We ran DFT-PBEsol on Ge-I and found that its bulk modulus is 69 GPa. As measured, it has a bulk modulus of 77 GPa (experimental reference value).

When BiILaNa (P4/mmm) is calculated with DFT (LDA), the energy of formation is -1.18 eV/atom.

When 2H-SSeW ((0001)-plane biaxial strain: -1%) is calculated with PET-OMAD-S+D3(BJ) (machine-learned potential), the volume is 17.3 Å³/atom.

When C3HfTa2 (I4/mmm) (fixed Ta2NbC3 cell) is calculated with DFT-PBEsol, the mean distance to the nearest neighbour is 2.211 Å and the mean distance from the Hf site to its 6 nearest neighbours is 2.232 Å.

When In2SSe (P63mc) is calculated with PBE+D3(BJ), the lattice constant a is 3.955 Å, the lattice constant c is 16.49 Å, the density is 5.065 g/cm³ and the mean distance to the nearest neighbour is 2.598 Å.

We ran DFT-PBEsol on GeSiCSn (P3m1) and found that its energy of formation is 0.44 eV/atom.

When O2Ti (Pnma) is calculated with DFT-PBEsol, the longest distance from O to its first shell of neighbours is 1.981 Å.

When zinc-blende InP is calculated with B3PW91, the calculated smallest direct gap is 1.426 eV. In experiments on it, the band gap is 1.29 eV (zincblende, 300 K).

When beta-Si3N4 (P63/m) (+2% biaxial strain in the (0001) plane) is calculated with CHGNet 0.3.0 (machine-learned potential), the volume is 11.0 Å³/atom. Experimentally, unstrained Si3N4 (P63/m) has a volume of 10.39 Å³/atom (150 K, diffraction).

When a nanosheet of Mo2Se8TaW is calculated with DFT-PBE, the mean distance to the nearest neighbour is 2.555 Å, the height between the outermost atoms is 3.361 Å, the lattice constant a is 6.728 Å, the lattice constant b is 11.65 Å and the mean distance from the W site to its 6 nearest neighbours is 2.553 Å.

When GeSn (C2/m) ((010)-plane biaxial strain: +3%) is calculated with DFT-PBEsol, the density of states within about 0.2 eV of the Fermi level is 0.458 states/eV per atom, the energy relative to the unstrained cell is 14.14 meV/atom and the mean in-plane stress, positive in tension is 0.850 GPa.

We ran PET-OMat-S (machine-learned potential) on Cr3Si (Pm-3n) and found that its shear modulus (Hill average) is 144.7 GPa, its Young's modulus (Hill average) is 360.5 GPa, its elastic constant C11 is 436.2 GPa, its elastic constant C12 is 136.9 GPa, its elastic constant C44 is 141.4 GPa and its Poisson's ratio (Hill average) is 0.246. Experimentally, it has a shear modulus of 137 GPa, a Young's modulus of 350 GPa, a C11 of 415.5 GPa (single crystal, ultrasonic wave speeds), a C12 of 98.7 GPa, a C44 of 129 GPa and a Poisson's ratio of 0.286.

When NiAgAl2 (R3m) (-3% biaxial strain in the (0001) plane) is calculated with DFT-PBE, the density of states within about 0.2 eV of the Fermi level is 0.461 states/eV per atom, the mean Fermi velocity is 5.299 10⁵ m/s and the mean in-plane stress, positive in tension is -6.917 GPa.

When Pt3Si8Ta5 (Pm) (+2.25% (001) biaxial strain, out-of-plane dimension fixed) is calculated with DFT-PBEsol, the density of states within about 0.4 eV of the Fermi level is 0.429 states/eV per atom, the energy relative to the unstrained cell is 18.31 meV/atom and the mean in-plane stress, positive in tension is 8.167 GPa.

When cubic O3SnSr (-2% uniaxial strain parallel to [111]) is calculated with DFT-PBE, the hole mass (harmonic mean over directions) is 1.019 m_e, the energy relative to the unstrained cell is 3.778 meV/atom and the uniaxial stress, positive in tension is -4.204 GPa.

When a nanosheet of S2V (uniaxially strained in-plane by +3%, normal to a shortest lattice vector) is calculated with DFT-r2SCAN (remark: without LO-TO splitting), the top optical phonon is 432 cm-1.